AlGa3NP3 (Pmm2) by r²SCAN => atomic volume 17.5 Å3/atom
cubic antiperovskite Ca3GeO, pressure: 2 GPa by HSE06 => calculated bandgap energy 0.49 eV; vs experimental value: Ca3GeO (Imma): optical gap = 0.8 eV (from a Tauc plot for a direct gap, at room temperature, by diffuse reflectance, on a pressed powder)
BiAl2IrO8 (Cmmm) by LDA (remark: doubtful: it includes the strain energy of another functional's geometry) => formation energy per atom -2.04 eV/atom
Zn2Pt2La (I4/mmm) by PBEsol => density of electronic states g(E) within roughly 0.2 eV on either side of the Fermi level 0.424 states/eV per atom
InRhRuHf (P-43m) by PET-OMAD-S (machine-learned potential) => atomic volume 16.2 Å3/atom
InScS2 (R3m) by r²SCAN => atomic volume 22.7 Å3/atom
VNb2N3 (R32), +2.4% strain along [1-100], no Poisson relaxation by optB88-vdW => density of electronic states g(E) within roughly 0.2 eV on either side of the Fermi level 0.152 states/eV per atom
Mg2P2O7 (P2_1/c), with the lattice vectors of Fe2P2O7 by SCAN => directional harmonic mean hole mass ⟨1/mh*⟩⁻¹ 3.171 m_0